[MACE-MPA-0 (machine-learned potential)] SrInGeH in P3m1 (remark: without LO-TO splitting): ω_max(Γ) = 993 cm⁻¹
[r²SCAN] Ge6SiC in R3m, ε_[0001] = +1%, uniaxial (remark: without LO-TO splitting): ω_max(Γ) = 728 cm⁻¹
[rVV10] GST124 in R3m, uniaxial [11-20] strain of +3%, laterally clamped (remark: without LO-TO splitting): ω_max(Γ) = 165 cm⁻¹; vs experimental value: GeSb2Te4 (alloy, R-3m): highest zone-centre phonon 172.5 cm⁻¹ (film, Raman scattering at 633 nm)
[r²SCAN] intermetallic MgIr2Sn2 in P-3m1 (remark: without LO-TO splitting): ω_max(Γ) = 298 cm⁻¹
[r²SCAN] SrZnOTe in P63mc, +1.5% (10-10) biaxial strain (remark: without LO-TO splitting): ω_max(Γ) = 576 cm⁻¹
[PET-MAD-S 1.6 (machine-learned potential)] CsKLuInCl6 in R3 (remark: without LO-TO splitting): ω_max(Γ) = 261 cm⁻¹
[HSE06] silver copper indium telluride (AgCuIn2Te4) in I-4 (remark: without LO-TO splitting): ω_max(Γ) = 172 cm⁻¹
[PBEsol] Ga4P2AsSb in P3m1, ε_[1-100] = -1%, uniaxial (remark: without LO-TO splitting): ω_max(Γ) = 360 cm⁻¹
[PBEsol] sodium bismuth hafnium oxide (NaBiHf2O6) in R3, ε_[11-20] = +2%, uniaxial (remark: without LO-TO splitting): ω_max(Γ) = 777 cm⁻¹
[PBEsol] intermetallic ScZrAu6 in P4/mmm (remark: without LO-TO splitting): ω_max(Γ) = 180 cm⁻¹
[PBEsol] Y3Sb2S in P-3m1 (remark: without LO-TO splitting): ω_max(Γ) = 250 cm⁻¹
[r²SCAN] KRbLaSbSe4 in P2/m (remark: without LO-TO splitting): ω_max(Γ) = 176 cm⁻¹
[r²SCAN] calcium nickel oxide (CaNi4O8) in R-3m, ε_[0001] = -0.5%, uniaxial (remark: without LO-TO splitting): ω_max(Γ) = 643 cm⁻¹
[HSE06] MnRh2Si in Fm-3m (remark: without LO-TO splitting): ω_max(Γ) = 278 cm⁻¹
[optB88-vdW] Pb3GeSn2 in P3m1 (remark: without LO-TO splitting): ω_max(Γ) = 172 cm⁻¹
[PBEsol] intermetallic Pd4Cu in I4/mmm (remark: without LO-TO splitting): ω_max(Γ) = 237 cm⁻¹